Relaxed structures from a DFT study of ZnSe (F-43m) with As on 6.25% of the Se sites (1.4×10²¹ cm⁻³); periodic array of neutral dopants, at the undoped r2SCAN lattice

They can include metastable forms, forms that only their symmetry keeps from distorting, and reference structures, such as a clean host or a free molecule. Many lattices were held, and may come from another functional.

A doped cell (Zn16AsSe15), relaxed in r2SCAN on the undoped crystal's lattice:
{"group": "I-43m", "cell": {"a": 11.333}, "sites": [["As", "2a", 0, 0, 0], ["Se", "6b", 0, 0, 0.5], ["Se", "24g", 0.0006, 0.2502, 0.7498], ["Zn", "8c", 0.1218, 0.1218, 0.8782], ["Zn", "24g", 0.1249, 0.1249, 0.3743]]}
